First-principles data

| crystal | symmetry | case | theory | remark | result | lab value |
|---|---|---|---|---|---|---|
| RbNiBr₃ | P6₃/mmc, no. 194 | neutral nickel vacancy defect, 30-atom cell | WC | not the ground state | net spin moment of the cell 8 μB; largest spin moment on one atom 1.278 μB | - |
| Hg₃Zn₂SeTe₄ | Imm2, no. 44 | (0 1 0) surface plane, 6.6 Å film | DFT (LDA) | - | electron affinity 4.27 eV | - |
| V₂Ru₂Ga | Cmcm, no. 63 | (1 1 0) surface plane, 11.9 Å film | OFR2 | doubtful: it includes the strain energy of another functional's geometry | surface energy 2.89 J/m2 | - |
| SrNiSi₂ | R3̄m, no. 166 | (101̄0) surface plane, 6.7 Å film | r²SCAN+rVV10 | - | work function 3.64 eV | - |
| SrMg4Zn | Pmma | Cd substituting for Mg (next to 6 Mg, 4 Sr and 2 Zn), 1 in 16 | r²SCAN+SOC | doubtful: it includes the strain energy of another functional's geometry | substitution energy -0.32 eV | - |
| WRh₃ | I4/mmm, no. 139 | - | DFT-PBEsol | - | volume 13.9 Å³/atom | WRh3 (P63/mmc): volume = 14.00 Å³/atom (diffraction) |
| Ta₃NbMo₂ | P4/mmm, no. 123 | neutral niobium on the tantalum site (14-fold site), 24-atom cell, from the pure elements | PET-OMat-S (machine-learned potential) | - | defect formation energy 0.07 eV | - |
| SrSbO₂Cl | P2₁/m, no. 11 | (0 1 0) surface plane, 12.5 Å film | DFT-r2SCAN | - | ionization energy 5.50 eV | - |